{"compound": "rhombohedral As1 Sb1", "space_group": "R3m", "method": "B3LYP", "remark": "it relaxed far from the starting structure", "unit-cell parameter a [angstrom]": 3.921, "lattice parameter c [angstrom]": 28.273, "lab value": "a = 4.066, c = 10.889 Å (single crystal, 295 K, single-crystal X-ray diffraction)"}
{"compound": "hexagonal Sc5 Sn3", "space_group": "P63/mcm", "method": "DFT-PBEsol", "unit-cell parameter a [angstrom]": 8.347, "lattice parameter c [angstrom]": 6.007, "lab value": "a = 8.35, c = 6.055 Å (diffraction)"}
{"compound": "BaZnF4", "space_group": "Cmc21", "method": "DFT-PBEsol", "unit-cell parameter a [angstrom]": 4.171, "unit-cell parameter b [angstrom]": 14.568, "lattice parameter c [angstrom]": 5.824, "lab value": "a = 4.191, b = 14.513, c = 5.836 Å (10 K, diffraction, on the paper's own axes)"}
{"compound": "Hf5Sn3", "space_group": "P63/mcm", "method": "vdW-DF-cx", "unit-cell parameter a [angstrom]": 8.351, "lattice parameter c [angstrom]": 5.655, "lab value": "a = 8.391, c = 5.823 Å (diffraction)"}
{"compound": "orthorhombic Cs1 I3 Sn1", "space_group": "Pnma", "method": "r2SCANh", "remark": "it relaxed far from the starting structure", "unit-cell parameter a [angstrom]": 8.854, "unit-cell parameter b [angstrom]": 12.414, "lattice parameter c [angstrom]": 8.573, "lab value": "a = 10.35, b = 4.763, c = 17.684 Å (300 K, diffraction, on the paper's own axes)"}
{"compound": "orthorhombic Cd3 Cs2 Te4", "space_group": "Ibam", "method": "r2SCAN+D4", "unit-cell parameter a [angstrom]": 6.757, "unit-cell parameter b [angstrom]": 13.181, "lattice parameter c [angstrom]": 15.616, "lab value": "a = 6.667, b = 13.01, c = 15.39 Å (diffraction, on the paper's own axes)"}
{"compound": "CsTbCdSe3", "space_group": "Cmcm", "method": "rVV10", "unit-cell parameter a [angstrom]": 4.317, "unit-cell parameter b [angstrom]": 15.846, "lattice parameter c [angstrom]": 11.237, "lab value": "a = 4.261, b = 15.832, c = 11.11 Å (153 K, diffraction, on the paper's own axes)"}
{"compound": "monoclinic Au1 Cl4 Rb1", "space_group": "C2/c", "method": "r2SCAN0", "unit-cell parameter a [angstrom]": 12.419, "unit-cell parameter b [angstrom]": 5.884, "lattice parameter c [angstrom]": 9.957, "angle β between lattice vectors a and c [degrees]": 101.33, "lab value": "b = 5.902 Å (crystal structure determination, on the paper's own axes)"}
{"compound": "B1 GdN", "method": "revPBE+D3", "unit-cell parameter a [angstrom]": 4.926, "lab value": "a = 4.98 Å (rocksalt)"}
{"compound": "cubic Ru1 Se2", "space_group": "Pa-3", "method": "revTPSS", "unit-cell parameter a [angstrom]": 5.943, "lab value": "a = 5.93 Å (C2 (pyrite type), diffraction)"}
{"compound": "cubic Nd3 Te4", "space_group": "I-43d", "method": "vdW-DF3-opt2", "unit-cell parameter a [angstrom]": 9.461, "lab value": "a = 9.43 Å (Th3P4 type)"}
{"compound": "defect chalcopyrite ZnGa2Se4", "space_group": "I-4", "method": "DFT-PBE", "unit-cell parameter a [angstrom]": 5.629, "lattice parameter c [angstrom]": 11.067, "lab value": "a = 5.496, c = 10.99 Å (thiogallate)"}